{"compound": "Nb3AsP2", "space_group": "Cm, #8", "system": "+1.5% (001) biaxial strain", "method": "DFT-PBEsol", "first-shell As bond distance (max.) [angstrom]": 2.622, "lattice strain perpendicular to the (001) planes [%]": -1.255}
{"compound": "Ni3Fe2Mn", "space_group": "C2/m, #12", "system": "-3% [100] uniaxial strain", "method": "MACE-MPA-0 (machine-learned potential)", "strain-induced change in total energy [meV atom⁻¹]": 6.494, "uniaxial stress (tension positive) [GPa]": -5.885}
{"compound": "AlB5P6", "space_group": "Cm, #8", "system": "-1.6% [100] uniaxial strain", "method": "HSE06@PBE", "calculated bandgap energy [eV]": 1.53}
{"compound": "LuYAl2O6", "space_group": "I-42m", "method": "DFT-PBEsol", "E_f [eV atom⁻¹]": -3.34}
{"compound": "Al2PAs", "space_group": "R3m, #160", "method": "GW (G₀W₀@PBE)", "calculated bandgap energy [eV]": 2.09}
{"compound": "In9Ni4Pr11", "space_group": "Cmmm, #65", "method": "DFT-PBE", "unit-cell edge length a [angstrom]": 14.96, "unit-cell parameter b [angstrom]": 22.43, "c-axis length [angstrom]": 3.794, "observed": "a = 14.791 Å (polycrystal, powder X-ray diffraction, on the paper's own axes)"}
{"compound": "defect pyrochlore W2CsO6", "system": "+2% (001) biaxial strain", "method": "DFT-PBE", "electronic DOS in a window of about ±0.4 eV centered on the Fermi energy [states/eV per atom]": 0.504, "strain-induced change in total energy [meV atom⁻¹]": 8.593, "mean in-plane normal stress in the tension-positive convention [GPa]": 4.486}
{"compound": "Al2CoRu", "space_group": "P4/mmm, #123", "method": "MACE-MPA-0 (machine-learned potential)", "elastic modulus C44 [GPa]": 117.2, "ν (Hill average)": 0.240, "longitudinal sound velocity vl (polycrystalline) [km/s]": 6.954, "vt (polycrystal) [km/s]": 4.067, "Debye temperature derived from elastic moduli [K]": 576.0}